Calculated properties

formula & space group & system & measured & method & remark & volume [Å³ per atom] \\
\hline
HfZr4C2N3 & R-3m & - & - & PET-OMat-S (machine-learned potential) & - & 12.4 \\
tetragonal cesium superoxide & I4/mmm, No. 139 & biaxial ε$_∥$ = -1.2%, (001) plane & unstrained CsO2 (I4/mmm): volume 24.55 Å³/atom (diffraction) & r2SCAN & - & 22.6 \\
Cu3Au-type CdPt$_3$ & - & - & - & AM05 & - & 15.7 \\
NiAs-type manganese selenide & - & biaxial ε$_∥$ = +2%, (0001) plane & unstrained MnSe (P63mc): volume 24.70 Å³/atom (diffraction) & PBEsol & - & 18.1 \\
cesium lanthanum zirconium oxide CsLaZr$_2$O$_6$ & Amm2, No. 38 & -2% [010] uniaxial strain & - & PBE & - & 14.8 \\
CuBiCl4 & R-3m & - & - & r2SCAN & - & 24.0 \\
MnCd3O4 & Pm-3m & - & - & PET-OMat-S (machine-learned potential) & not the ground state & 13.2 \\
SiO2 & Fddd & +1% biaxial strain in the (001) plane & unstrained SiO2 (P3121): volume 12.56 Å³/atom (diffraction) & non-SCC DFTB (tight binding) & - & 13.2 \\
intermetallic MnFePtCo$_9$ & P3m1, No. 156 & - & - & PET-OMat-S (machine-learned potential) & - & 11.6 \\
barium lithium sulfide BaLi$_2$S$_2$ & P$\bar{3}$m1, No. 164 & - & - & MACE-MPA-0 (machine-learned potential) & - & 23.2 \\
hafnium tungsten oxide HfWO$_4$ & Pc, No. 7 & biaxial ε$_∥$ = -2.25%, (100) plane & - & MACE-MPA-0 (machine-learned potential) & - & 11.6 \\
Sr3Zr3Co2Ni2 & Cm & +0.5% biaxial strain in the (100) plane & - & PBEsol & - & 23.0 \\
MnZnCr3O8 & P63mc & - & - & PBE+U & - & 11.2 \\
GaAl2N3 & Cm & - & - & PBE & - & 11.0 \\
lead tin sulfide Pb$_4$SnS$_5$ & I4/mmm, No. 139 & at 2 GPa & - & PBE & - & 25.8 \\
ordered W$_{0.5}$Mo$_{0.5}$N & P6$_3$/mmc, No. 194 & - & - & optB88-vdW & - & 10.2 \\
intermetallic Ru$_3$Co & Pmm2, No. 25 & - & - & PET-OMat-S (machine-learned potential) & - & 13.0 \\
SiGe & P3m1 & - & - & LDA & - & 21.2 \\
LaB2 & I4/mmm & - & - & LDA & - & 17.8 \\
lead bismuth zirconium oxide PbBi$_2$ZrO$_6$ & R3, No. 146 & R3 site ordering, fraction of unlike pairs = 20% & - & SevenNet-0+D3(BJ) (machine-learned potential) & - & 15.9 \\
intermetallic ThIrPb & P$\bar{6}$2m, No. 189 & - & - & PET-OMat-S (machine-learned potential) & - & 23.9 \\
α-LiAlO2 & R-3m & +0.75% biaxial strain in the (0001) plane & unstrained LiAlO2 (P41212): volume 10.43 Å³/atom (345 K, diffraction) & PBE+D4 & - & 8.2 \\
ordered Sn$_{0.25}$Si$_{0.25}$Ge$_{0.5}$ & P31m, No. 157 & biaxial ε$_∥$ = -3%, (0001) plane & - & GFN1-xTB (tight binding) & - & 24.7 \\
CsKCl2 & Cmcm & - & - & PBEsol & - & 34.6 \\
intermetallic PtAl$_3$ & P4/mmm, No. 123 & - & - & PBE & - & 15.7 \\
Bi$_3$Te$_2$Se & P3m1, No. 156 & - & - & PBE+D3(BJ) & - & 32.1 \\
intermetallic CrFeCuIn & P4mm, No. 99 & at 8 GPa & - & PBEsol & not the ground state & 13.3 \\
magnetite (iron(II,III) oxide) & - & +1% [001] uniaxial strain & unstrained Fe3O4 (Fd-3m): volume 10.53 Å³/atom (8 K, diffraction) & SevenNet-l3i5 (machine-learned potential) & - & 11.2 \\
Nb$_2$CN & P4/mmm, No. 123 & biaxial ε$_∥$ = +0.5%, (001) plane & - & PBEsol & - & 10.8 \\
Ge$_2$C & Imm2, No. 44 & - & - & LDA & - & 14.3 \\
PbGaAlTe4 & I222 & - & - & LDA & - & 30.5 \\
zinc gold aluminum oxide ZnAuAlO$_4$ & R3m, No. 160 & at 4 GPa & - & LDA & - & 10.8 \\